DFT results

Be2GeTiP4 (I-4) by MACE-MPA-0 (machine-learned potential) → bulk modulus B$_{0}$ 72 GPa
rhombohedral Pb$_{7}$S$_{2}$Se$_{3}$Te$_{2}$ (R3m) by DFT-r2SCAN → formation enthalpy -0.44 eV per atom
orthorhombic CaO$_{4}$Y$_{2}$ (Cmcm) by DD-PBE0+SOC → computed E$_{g}$ (direct) 5.699 eV
rhombohedral MoNb$_{3}$S$_{8}$ (R3m), +3% biaxial strain parallel to (0001), zero out-of-plane strain by HSE06+D3(BJ) → computed E$_{g}$ 0.00 eV
tetragonal ordered Cd$_{0.2}$Zn$_{0.8}$S$_{0.2}$Se$_{0.8}$ (I$\bar{4}$m2) by DFT (LDA) → average volume per atom 22.2 Å³ per atom
tetragonal CuScSiTe$_{4}$ (I$\bar{4}$) by DFT (LDA) → m$_{e}$* 0.88 m_0
In4AlGaN6 (Pm, monoclinic) by HISS → harmonic average of the effective mass of holes over crystal directions 0.424 m_0, ΔE$_{mix}$ vs. Pm In$_{2}$GaN$_{3}$ and Pm In$_{2}$AlN$_{3}$ 0.765 meV/atom
trigonal CCuNb$_{2}$S$_{2}$ (P3m1) by DFT-r2SCAN → a 3.362 angstrom, c lattice constant 8.999 angstrom, crystallographic density D$_{x}$ 6.134 g cm⁻³, mean NN distance 2.228 angstrom
orthorhombic CHf$_{2}$N$_{3}$Nb$_{2}$ (Pmm2) by PET-OMat-S (machine-learned potential) → average volume per atom 11.5 Å³ per atom
K2HSBr (P21/m) by DFT-r2SCAN → m$_{e}$* 0.41 m_0
Sc3Ru2Au (P4/mmm) by DFT-HSE06 → average volume per atom 17.2 Å³ per atom
CaCl2 (Fm-3m) by DFT-PBEsol → average volume per atom 24.2 Å³ per atom; vs measured: CaCl2 (Pnnm): volume = 28.09 Å³/atom (diffraction)
rhombohedral ordered Ga$_{0.8}$Al$_{0.2}$Sb (R3m) by DFT-PBEsol → average volume per atom 28.7 Å³ per atom
monoclinic AsPSc$_{2}$Se$_{8}$ (C2) by r2SCAN+D3(BJ) → softest optical mode frequency at q = 0 (negative if unstable) 45.09 cm⁻¹
cubic AgLaSn (F$\bar{4}$3m) by DFT-HSE06 → computed E$_{g}$ 0.00 eV
VRu2 (Immm), -1.6% biaxial strain in the (100) plane by MACE-MPA-0 (machine-learned potential) → softest optical mode frequency at q = 0 (negative if unstable) 76.30 cm⁻¹